First-principles data

CoF3 (Imma, orthorhombic) by r2SCAN+U fit to orders => magnon bandwidth W from a fit to the energies of magnetic configurations 78 meV, Curie–Weiss temperature ΘCW from exchange parameters fitted to magnetic orderings -653 K, magnon velocity from energy mapping 28.4 km/s, Néel temperature in the mean-field approximation from a fit to the energies of magnetic configurations 606 K
NaCrCl3 (Cc), transition: Curie by PBE+U fit to orders, Monte Carlo => Curie temperature from exchange parameters fitted to energies of magnetic configurations 71 K
Y3ScH4 (P-43m) by r2SCAN => enthalpy of formation -0.5 eV/atom
Ca3SbCl3 (Pm-3m, cubic) by derived from G0W0 from HSE06 => G0W0 correction to the HSE06 band gap 1.31 eV
LaEuHf3N5 (R3m, rhombohedral) by r2SCAN => enthalpy of formation -1.8 eV/atom
WMnCo6 (P-6m2) by r2SCAN => density ρ 10.70 g/cm³, E_coh 4.81 eV/atom, electronic DOS g(EF) 0.72 per eV per atom
PaPd2Ga (Pnma) by r2SCAN => volume per atom 19 Å³ per atom
SrHfO3 (Pnma, orthorhombic) by PBE => volume per atom 14 Å³ per atom
NaCuFe2O4 (P21) by r2SCAN+rVV10 => maximum on-site magnetic moment 3.48 Bohr magnetons, magnetic polarization J 0.00 T, FM stabilisation energy against the most favourable competing order -415 meV per magnetic atom
Ba2BiAt (R-3m, rhombohedral) by r2SCAN => volume per atom 49 Å³ per atom
Tl2Sb2S (R3m, rhombohedral) by HSE06 => calculated band gap Eg 0.0 eV
NaBaSb (P-62m, hexagonal) by vdW-DF3-opt2 => magnetic moment 0.0 μB/atom
PbSnSeS (P21/m, monoclinic) by r2SCAN+rVV10 => volume per atom 27 Å³ per atom
BaPrCuTe3 (Cmcm, orthorhombic) by PBE (remark: 4f moments left out) => magnetic moment 0.0 μB/atom
NiMnF4 (Cmmm, orthorhombic) by HSE06 => magnetic moment 0.5 μB/atom
MgAu2IrO4 (P2/m, monoclinic) by r2SCAN => volume per atom 13 Å³ per atom
BaCu2O2 (I41/amd, tetragonal) by r2SCANh => calculated band gap Eg 2.3 eV
YAcPtS3 (Cmcm, orthorhombic) by HSE06 => calculated direct band gap 1.42 eV
K2Pd3S4 (Fmmm, orthorhombic) by r2SCAN+rVV10 => magnetic moment 0.0 μB/atom
Fe3PtB (Pm-3m, cubic) by r2SCAN => volume per atom 12 Å³ per atom
KPt2S3 (R-3m, rhombohedral) by PBE => volume per atom 24 Å³ per atom; vs measured: volume = 22.63 Å³/atom (diffraction)
Gd3GaC3 (Pmma) by r2SCAN => magnetic moment 0.0 μB/atom
β-PbTeO3 by PBE => volume per atom 18 Å³ per atom; vs measured: PbTeO3 (C2/c): volume = 17.79 Å³/atom (diffraction)
Mn3VO6 (C2, monoclinic) by r2SCAN+U (remark: the magnetic order is undecided) => maximum on-site magnetic moment 4.10 Bohr magnetons, magnetic polarization J 0.00 T, FM stabilisation energy against the most favourable competing order -33.9 meV per magnetic atom
Ba2SiS4 (P21/m, monoclinic) by PBE => calculated band gap Eg 3.1 eV
scheelite-type PbWO4 (I41/a) by an optimally tuned hybrid with spin-orbit coupling => calculated band gap Eg 4.8 eV; vs measured: band gap = 4.7 eV (thermoluminescence and photocurrent)
rock-salt TiC by PBE => bulk elastic modulus 252 GPa; vs measured: bulk modulus = 240.1 GPa
V3Co2Ru4Be3 (P3m1, trigonal) by r2SCAN => density ρ 8.46 g/cm³, E_coh 5.37 eV/atom, electronic DOS g(EF) 0.42 per eV per atom
CrV2O7 (C2) by r2SCAN+U => density ρ 3.47 g/cm³
Rb2PO3F (Pnma, orthorhombic) by r2SCAN => magnetic moment 0.0 μB/atom
SnIF (P4/nmm, tetragonal) by HSE06 => calculated band gap Eg 2.2 eV
K2CrBr4F (P4/mmm, tetragonal) by r2SCAN+U => volume per atom 29 Å³ per atom